compound	space group	system	theory	remark	highest phonon wavenumber at q = 0 (without LO–TO splitting) [cm^-1]	experiment
dolomite CaMgC2O6	-	under 4 GPa	GGA-PBEsol	without LO-TO splitting	1463	CaMgC2O6 (R-3) at ambient pressure: highest zone-centre phonon = 1441 cm⁻¹ (295 K, Raman)
hexagonal PtSn	-	under 2 GPa	LDA	without LO-TO splitting	202	-
TaNbB2	P4/mmm	-	PET-OMAD-S (machine-learned potential)	without LO-TO splitting	619	-
CaC2	I4/mmm	+0.8% biaxial strain in the (100) plane	GGA-PBEsol	without LO-TO splitting	1869	unstrained CaC2 (I4/mmm): highest zone-centre phonon = 1858 cm⁻¹ (Raman)
ZnTe	-	under 4.5 GPa	GGA-PBEsol	without LO-TO splitting	206	ZnTe (zinc blende, F-43m) at ambient pressure: highest zone-centre phonon = 177 cm⁻¹ (single crystal, 300 K, off-resonance Raman)
Ga3P2N	P3m1	-	GGA-PBEsol	without LO-TO splitting	571	-
δ-TiH2	-	-	GGA-PBEsol	without LO-TO splitting	1313	-
cubic SrF2	Fm-3m	-	PET-OMat-S (machine-learned potential)	without LO-TO splitting	271	highest zone-centre phonon = 383 cm⁻¹ (fluorite, 300 K)
B1 LiCl	-	under 2 GPa	GGA-PBEsol	without LO-TO splitting	257	LiCl (Fm-3m): highest zone-centre phonon = 201 cm⁻¹ (film, far-infrared transmission)
MoWAl6	P4/mmm	-	SevenNet-l3i5 (machine-learned potential)	without LO-TO splitting	337	-
InBP2	R3m	-	GGA-PBEsol	without LO-TO splitting	719	-
Mg3Sb2	P-3m1	+1.5% biaxial strain in the (0001) plane	GGA-PBEsol	without LO-TO splitting	239	-
hcp Re	P63/mmc	-	PET-MAD-S 1.6 (machine-learned potential)	without LO-TO splitting	120	-
ZrAgCuAl	P4mm	-	GGA-PBEsol	without LO-TO splitting	289	-
B1 MgSe	-	-	GGA-PBEsol	without LO-TO splitting	190	-
MoTaC2	R3m	-	PET-MAD-S 1.6 (machine-learned potential)	without LO-TO splitting	614	-